rock-salt RbCl(001) (10.0 Å film) was studied in HSE06@PBE, where its calculated minimum direct energy gap equals 5.992 eV. Experiment gives bulk RbCl (rocksalt, Fm-3m) a band gap of 8.2 eV (80 K, direct, Γ15(3/2)-Γ1 interband threshold, optical absorption). monoclinic Sn2PbO3(010) [P21/m] (3.9 Å film) was studied in PBEsol, where its calculated minimum direct energy gap equals 1.630 eV. Within optB86b-vdW, Ga2AlN3 [P3m1] is found to have a calculated minimum direct energy gap of 2.351 eV. Experimentally, Ga2AlN3 (alloy, P63mc) has a band gap of 4.09 eV (film, photoluminescence peak). A (10-10) film of ZnS (about 10 Å thick, with Te for the outermost S) was studied in HSE06@PBE, where its calculated minimum direct energy gap equals 1.609 eV. Within r2SCAN, MgHgZn2O4 [P3m1] (remark: doubtful: the gap is so narrow that the bands may be crossed or inverted) is found to have a calculated minimum direct energy gap of 0.052 eV. The (010) surface of ZrHf3O8 [Cmmm] (10.4 Å film) was studied in HSE06@PBE, where its calculated minimum direct energy gap equals 4.727 eV. Within HSE06, tetragonal ZnCa2N2(110) [I4/mmm] (10.0 Å film) is found to have a calculated minimum direct energy gap of 1.991 eV. Experimentally, bulk ZnCa2N2 (crystalline ZnCa2N2, I4/mmm) has a smallest direct gap of 1.9 eV (powder). trigonal Ga2InP3(11-20) [P3m1] (7.9 Å film) was studied in PBEsol+D3, where its calculated minimum direct energy gap equals 1.551 eV. antifluorite Mg2Si(110) (9.0 Å film) was studied in PBE, where its calculated minimum direct energy gap equals 0.585 eV. Experiment gives bulk Mg2Si (Fm-3m) a smallest direct gap of 2.17 eV (roughly, at 77 K, by reflectivity). wurtzite CdSe(11-20) [P63mc] (6.4 Å film) was studied in HSE06@PBE, where its calculated minimum direct energy gap equals 2.522 eV. Experiment gives bulk CdSe (α, P63mc) a band gap of 1.74 eV (298 K). Within RPBE, zinc-blende CdO(110) (10.8 Å film) is found to have a calculated minimum direct energy gap of 0.501 eV. Experimentally, bulk CdO (rocksalt, Fm-3m) has a smallest direct gap of 2.3 eV (optical band gap). Within HSE06@PBE, the (110) surface of 3C-SiC [F-43m] (6.2 Å film, hydrogen-capped) is found to have a calculated minimum direct energy gap of 3.431 eV. When bulk SiC (cubic, F-43m) is measured, the smallest direct gap is 6.0 eV (300 K). Within HSE06, a sheet of ZnAl2P2I2 [Fmm2] (1 layer) is found to have a calculated minimum direct energy gap of 2.697 eV. Within HSE06@PBE, w-BN(11-20) (3.8 Å film) is found to have a calculated minimum direct energy gap of 4.168 eV. When BN (hexagonal (layered), P63/mmc) is measured, the smallest direct gap is 6.42 eV (film, 300 K, photocurrent excitation spectroscopy). monoclinic AlBN2(010) [Cm] (5.4 Å film) was studied in HSE06@PBE, where its calculated minimum direct energy gap equals 3.494 eV. Within PBE, a (110) film of SrTe (about 9 Å thick, with Pb for the outermost Sr) is found to have a calculated minimum direct energy gap of 1.011 eV.